Calculated properties

With r²SCAN, we obtain for hexagonal Th5Sb3 [P63/mcm, hexagonal] (at 8 GPa) a density of states within about 0.4 eV of the Fermi level of 0.971 states/eV per atom.
Experimentally, unstrained GaYBa2Te5 (Cmc21) has a volume of 34.73 Å³/atom (153 K, diffraction). With LDA, we obtain for orthorhombic GaYBa2Te5 [Cmc21, orthorhombic] (-1.2% uniaxial strain along [001]) a volume of 33.3 Å³/atom.
With PBE, we obtain for AuInO3 [C2/c] (-3% biaxial strain in the (010) plane) (remark: doubtful) a calculated band gap of 1.12 eV.
Calculations on half-Heusler CoTiAs [F-43m, cubic] (at 10 GPa) with PBE yield a lowest optical phonon at the zone centre (negative if imaginary) of 271.6 cm⁻¹.
Calculations on tetragonal NbTaAl2O8 [I-4, tetragonal] with MACE-MPA-0 (machine-learned potential) yield a volume of 10.0 Å³/atom.
Calculations on cubic CuCoFeCr [F-43m, cubic] with PBEsol (remark: doubtful) yield a density of 8.350 g/cm³, a mean distance to the nearest neighbour of 2.459 Å and a mean distance from the Cu site to its 8 nearest neighbours of 2.459 Å.
Calculations on BaSrTi2O6 [Amm2] (+4.5% biaxial strain in the (001) plane) with PBE yield a lattice constant a of 8.274 Å, a lattice constant b of 5.948 Å, a lattice constant c of 5.618 Å, a density of 5.005 g/cm³, a mean distance to the nearest neighbour of 2.064 Å and a shortest distance from Ba to its first shell of neighbours of 2.730 Å.
With PBE, we obtain for tetragonal SnTiCa2O6 [I4/m, tetragonal] (remark: doubtful) a hole mass (harmonic mean over directions) of 2.181 m_e.
With PBE, we obtain for hexagonal Zn2Cl3Br [P-6m2, hexagonal] a mean electron mass of 0.22 m_e.
In experiments on unstrained FeCo (Pm-3m), the volume is 11.66 Å³/atom (diffraction). With PBE, we obtain for orthorhombic FeCo [Cmmm, orthorhombic] (-1% biaxial strain in the (001) plane) a volume of 11.3 Å³/atom.
As measured, Cs2SnCl6 (Fm-3m) has a = 10.37 Å (K2PtCl6 type (J1_1)). Calculations on vacancy-ordered double perovskite cesium tin(IV) chloride with PBE yield a density of 3.206 g/cm³, a mean distance to the nearest neighbour of 2.772 Å, a lattice constant a of 10.73 Å and a mean distance from the Cl site to its first shell of neighbours of 2.478 Å.
Calculations on hexagonal GaInSSe [P-6m2, hexagonal] (+1% biaxial strain in the (0001) plane) with PET-MAD-S 1.6+D3(BJ) (machine-learned potential) yield an energy relative to the unstrained cell of 1.639 meV/atom and a mean in-plane stress, positive in tension of 1.029 GPa.